Simulation summary

[DFT (r2SCAN)] Li3BiO4 (space group P2/c): density = 5.97 g/cm³, energy above competing phases = -34 meV/atom, cohesive energy = 3.97 eV/atom
[DFT (r2SCAN)] CdTe: lattice thermal conductivity along a at 300 K by the Boltzmann equation in r2SCAN = 6.04 W/(m K), lattice thermal conductivity along b at 300 K by the Boltzmann equation in r2SCAN = 6.04 W/(m K), lattice thermal conductivity along c at 300 K by the Boltzmann equation in r2SCAN = 6.04 W/(m K), free path beyond which half of the heat is carried at 300 K by the Boltzmann equation in r2SCAN = 185.0 nm, mean lattice thermal conductivity with one isotope of each element at 300 K by the Boltzmann equation in r2SCAN = 6.16 W/(m K), share of the heat-carrying phonons' scattering that is by four-phonon collisions at 300 K by the Boltzmann equation in r2SCAN = 30.6 % [experiment: thermal conductivity 0.06 W/(cm K) (300 K), thermal conductivity 6.28 W/(m K)]
[DFT (r2SCAN)] Ba2VO4 (space group P2_1/c) (remark: the magnetic order is undecided): net moment = 0.14 μB per atom
[DFT (r2SCAN)] DyCuGa3 (space group I-4m2) (remark: 4f levels left out): calculated band gap = 0.00 eV
[r²SCAN+rVV10] Dy(HCO2)3 (space group R3m) (remark: 4f moments left out): net moment = 0.00 μB per atom
[hybrid DFT (HSE06)] Mg2CdZnS4 (space group Pmn21): calculated least direct gap = 3.53 eV, calculated band gap with spin-orbit coupling = 3.50 eV, density = 3.25 g/cm³, energy above competing phases = 11 meV/atom
[DFT (r2SCAN)] CaHfO3 (space group Cmcm): net moment = 0.00 μB per atom
[TASK] Ba3Ag2S4 (space group C2/m): calculated excess of the least direct gap over the band gap in TASK = 0.00 eV
[Boltzmann equation in r²SCAN] MgAs4 (space group P41212): share of the lattice thermal conductivity that is tunnelling between modes at 300 K by the Boltzmann equation in r2SCAN = 5.16 %, ratio of the best direction's lattice thermal conductivity to the worst's at 300 K by the Boltzmann equation in r2SCAN = 1.33, lattice thermal conductivity in its worst direction at 300 K by the Boltzmann equation in r2SCAN = 2.45 W/(m K), mean width of the phonons, as a share of their frequency, at 300 K by the Boltzmann equation in r2SCAN = 1.26 %, mean lattice thermal conductivity in r2SCAN at 300 K = 2.99 W/(m K)
[DFT (r2SCAN)] Pr3CdN (space group I4/mcm), NM calculation: energy of formation = -0.81 eV per atom
[DFT (r2SCAN)] PbSnSe2 (space group R-3m): net moment = 0.00 μB per atom
[DFT (r2SCAN)] KAlMo2O8 (space group P-3m1): shear modulus = 31 GPa, Young's modulus = 75 GPa
[DFT (r2SCAN)] Ti3ON (space group Imm2), (010) surface: surface energy = 1.62 J/m²
[hybrid DFT (HSE06)] HfSiO4 (space group I4_1/amd): energy of formation = -3.31 eV per atom [experiment: formation enthalpy -2050 kJ/mol (powder, 298 K, drop solution calorimetry)]
[Meep, on r²SCAN with the gap of HSE06] sulvanite Cu3NbTe4: efficiency of a flat lens's zone at 532 nm = 19.4 %
[hybrid DFT (HSE06)] Rb2GeSe3 (space group C2/m): net moment = 0.00 μB per atom
[the Bethe-Salpeter equation (on r²SCAN's bands, from HSE06's gap)] ordered MgGe0.5Si0.5N2 (space group Pc), gap: HSE06: photon energy of the first bright exciton (counted from HSE06's gap) = 4.87 eV
[r²SCAN+rVV10] Ga2AlN3 (space group Imm2): calculated band gap = 2.94 eV [experiment: Ga2AlN3 (alloy, P63mc): band gap 4.09 eV (film, photoluminescence peak)]
[phonons alone in r²SCAN, at 300 K] Nb2Se (space group C2/m): mean free path of electrons at 300 K in r2SCAN = 2.7 nm
[Boltzmann equation in r²SCAN, with Sc's mass set to 138.9] ScV3O9 (space group P2_1/m), temperature: 300, mass of: Sc, mass: 138.9: share of the lattice thermal conductivity that is tunnelling between modes at 300 K by the Boltzmann equation in r2SCAN, with one element's mass changed = 13.49 %, share of the heat-carrying phonons' scattering that is by four-phonon collisions at 300 K by the Boltzmann equation in r2SCAN, with one element's mass changed = 7.5 %, free path beyond which half of the heat is carried at 300 K by the Boltzmann equation in r2SCAN, with one element's mass changed = 35.6 nm, lattice thermal conductivity along a at 300 K by the Boltzmann equation in r2SCAN, with one element's mass changed = 3.04 W/(m K), lattice thermal conductivity along b at 300 K by the Boltzmann equation in r2SCAN, with one element's mass changed = 3.98 W/(m K), lattice thermal conductivity along c at 300 K by the Boltzmann equation in r2SCAN, with one element's mass changed = 3.07 W/(m K)
[Meep, on PBEsol] HfTiAl (space group P63/mmc), gap: HSE06, wavelength: 365, period: 100, width: 30, height: 150: wire-grid extinction ratio at 365 nm = 33.2 dB, wire-grid transmittance at 365 nm = 66 %
[DFT (r2SCAN)] AgZnPS4 (space group Pna2_1): shear modulus = 22 GPa, Young's modulus = 55 GPa
[hybrid DFT (HSE06)] ZrGe7O16 (space group Immm) (remark: without LO-TO splitting): top optical phonon = 912 cm⁻¹
[hybrid DFT (HSE06)] Ga2GeO4F2 (space group Pnma): volume = 11.0 Å³ per atom
[r²SCAN+rVV10] (001)-oriented Y4MgS7 surface (space group Cm): surface energy = 0.90 J/m²
[DFT (r2SCAN)] (10-12)-oriented LaPd2In surface (space group P6_3/mmc): work function = 3.50 eV
[DFT (r2SCAN)] Li2BaMg10 (space group Fmmm), (012) surface: work function = 3.35 eV
[r²SCAN+U] BaMn2Fe4O11 (space group P6_3/mmc): largest atomic moment = 3.95 μB, magnetisation = 0.24 T, lead of parallel spins over the best other order = -99 meV per magnetic atom
[r²SCAN+rVV10] AgCuHgGeTe4 (space group I-4): bulk modulus = 51 GPa
[hybrid DFT (HSE06)] wolframite-type GaTaO4 (space group P2/c): calculated least direct gap = 5.38 eV, calculated band gap with spin-orbit coupling = 5.17 eV [experiment: band gap 4.61 eV (powder, diffuse reflectance)]
[DFT (r2SCAN)] ordered Ge0.5Si0.5O2 (space group P3_121), temperature: 300: lattice thermal conductivity in r2SCAN at 300 K in the best direction = 9.41 W/(m K), mean lattice thermal conductivity with one isotope of each element at 300 K by the Boltzmann equation in r2SCAN = 6.37 W/(m K), share of the heat-carrying phonons' scattering that is by four-phonon collisions at 300 K by the Boltzmann equation in r2SCAN = 23.4 %, free path beyond which half of the heat is carried at 300 K by the Boltzmann equation in r2SCAN = 42.9 nm, lattice thermal conductivity along a at 300 K by the Boltzmann equation in r2SCAN = 4.77 W/(m K), lattice thermal conductivity along b at 300 K by the Boltzmann equation in r2SCAN = 4.77 W/(m K)
[DFT (r2SCAN)] (10-12)-oriented Y3SnN2 surface (space group P6_3/mmc): surface energy = 1.27 J/m²